Computed values

compound	space group	system	method	remark	result	lab value
CsTlInNbTe$_4$	I222, no. 23	-	LDA	-	calculated VBM–CBM gap 1.23 eV	-
BaY	P6$_3$/mmc, no. 194	-	r2SCAN+SOC	-	formation energy from the elements 0.31 eV/atom	-
InGaBP$_3$	P3m1, no. 156	-	AM05	-	calculated VBM–CBM gap 0.19 eV	-
Li$_4$CuBr$_5$	R3m, no. 160	-	PBEsol	without LO-TO splitting	ω$_{max}$(Γ) 372 cm⁻¹	-
MoRh	P4/mmm, no. 123	-	PET-OMat-S (machine-learned potential)	-	cell volume per atom 14.7 A^3/atom	-
LuSeF	P4/nmm	on the lattice of LaSeF	HSE06	-	calculated VBM–CBM gap 2.56 eV	-
monoclinic NiP$_2$	-	-1.5% (010) biaxial strain	M06-SX	-	calculated minimum vertical band gap 1.537 eV	unstrained NiP2 (monoclinic, C2/c): band gap 0.5 eV (polycrystal, thermal gap extrapolated to 0 K, resistivity vs temperature)
Cd2MgSeTe2	P3m1	-	EV93	-	m$_e$* 0.15 m_e	-
BaCaMgTe$_3$	Cmcm, no. 63	+1.5% (100) biaxial strain	HSE06	-	calculated minimum vertical band gap 2.432 eV	-
MgSnF$_6$	R-3, no. 148	-	G0W0+BSE	-	binding energy of the lowest zero-momentum exciton 2.649 eV; energy of the first bright exciton 7.777 eV; RI at 589 nm (incl. excitons) 1.379	-
CaAu$_2$AgZn$_2$	P-3m1, no. 164	-3% (0001) biaxial strain	BEEF-vdW	-	density of electronic states g(E) within roughly 0.2 eV on either side of the Fermi level 0.413 states/eV per atom; strain energy per atom 14.49 meV/atom; avg. in-plane stress (+ = tension) -3.879 GPa	-
RbAuC2	P4/mmm	-	HSE06	-	formation energy from the elements 0.15 eV/atom	-
TiCoAl$_5$	P4/mmm, no. 123	-	HSE06	without LO-TO splitting	ω$_{max}$(Γ) 385 cm⁻¹	-
SiO$_2$	I-4, no. 82	-	PBEsol	-	calculated minimum vertical band gap 5.758 eV	SiO2 (P42/mnm): optical gap 8.75 eV (single crystal, 290 K, optical absorption threshold)
LaAgO$_3$	Ama2, no. 40	-	SevenNet-l3i5 (machine-learned potential)	-	formation energy from the elements -1.79 eV/atom	-
Ge4SnSSe4	R3m	+2.25% uniaxial strain along [1-100]	PET-MAD-S 1.6 (machine-learned potential)	-	wavenumber of the lowest-lying optical phonon at the Brillouin zone centre (negative if imaginary) 37.01 cm⁻¹	-
Ti$_3$VC$_2$Si$_2$	P3m1, no. 156	-	r2SCAN+rVV10	-	density of electronic states g(E) within roughly 0.2 eV on either side of the Fermi level 0.531 states/eV per atom	-
InGa2BN4	R3m	-	evGW0@r2SCAN	-	calculated VBM–CBM gap 2.02 eV	-
Li$_2$BaCaAs$_2$	P-3m1, no. 164	-	vdW-DF3-opt2	-	cell volume per atom 23.1 A^3/atom	-
Ag$_2$ZnSiO$_4$	Pc, no. 7	-	r2SCAN+D3(BJ)-ATM	-	cell volume per atom 12.9 A^3/atom	volume 12.98 Å³/atom (diffraction)
Cd$_2$ZnSSe$_2$	Imm2, no. 44	-	HLE16	-	calculated VBM–CBM gap 2.08 eV	-
Zr2AuAg	Pmm2	-	vdW-DF-cx	-	density of electronic states g(E) within roughly 0.2 eV on either side of the Fermi level 1.032 states/eV per atom; mean Fermi speed 3.385 10⁵ m/s	-
ZrIrCuZn	I-4m2	-	r2SCAN	-	theoretical density 11.19 g cm⁻³; mean NN distance 2.749 angstrom; unit-cell edge length a 4.064 angstrom; lattice parameter c 7.408 angstrom; avg. NN distance at the Cu site (12 neighbors) 2.791 angstrom	-
MgPb$_2$HgTe$_4$	Pm, no. 6	-	vdW-DF2	doubtful	m$_e$* 0.18 m_e	-
HfTaTiSi$_6$	P2, no. 3	-	r2SCAN+D3(BJ)	-	cell volume per atom 14.5 A^3/atom	-
Mo$_2$SiP	Pmn2$_1$, no. 31	-	PET-MAD-S 1.6 (machine-learned potential)	-	wavenumber of the lowest-lying optical phonon at the Brillouin zone centre (negative if imaginary) 156.5 cm⁻¹	-
CsK2Sb	Fm-3m	-	PET-OMAD-S (machine-learned potential)	-	longitudinal sound speed in the polycrystalline material 2.688 km s⁻¹; transverse acoustic velocity v$_T$ in polycrystalline form 1.600 km s⁻¹; Debye temperature from elastic constants 155.7 K	-
Cu₂ScLaO₂Te₂	P4mm	-	SevenNet-l3i5 (machine-learned potential)	-	formation energy from the elements -1.77 eV/atom	-
SrSiN$_2$	I-42d, no. 122	-	HSE06	-	cell volume per atom 13.1 A^3/atom	SrSiN2 (P21/c): volume 13.71 Å³/atom (150 K, diffraction)
Cs2KGaF6	Fm-3m	on the lattice of Rb2KGaF6	HSE06+BSE	-	binding energy of the lowest zero-momentum exciton 1.784 eV; energy of the first bright exciton 7.560 eV; RI at 589 nm (incl. excitons) 1.573	-
Ca$_3$PI$_3$	Pmm2, no. 25	-	PBEsol	-	directionally averaged hole effective mass (harmonic mean) 1.144 m_e	-
RbBaAs	F-43m	-	r2SCAN	-	m$_e$* 0.25 m_e	-